Ac2 Ba1 O4 (I-42d) was studied in DFT (PBE), where its average volume per atom equals 18.0 Å³/atom.

Measurements on Fe2TiSn (Fm-3m) find a volume of 13.96 Å³/atom (diffraction). Heusler Fe2TiSn (Fm-3m) was studied in r2SCAN meta-GGA, where its average volume per atom equals 14.4 Å³/atom.

Ba2 K1 O1 Sb1 (P4/mmm) was studied in r2SCAN+rVV10, where its average volume per atom equals 30.2 Å³/atom.

Co1 O2 Rb1 (I-42d) was studied in r2SCAN meta-GGA, where its average volume per atom equals 15.9 Å³/atom.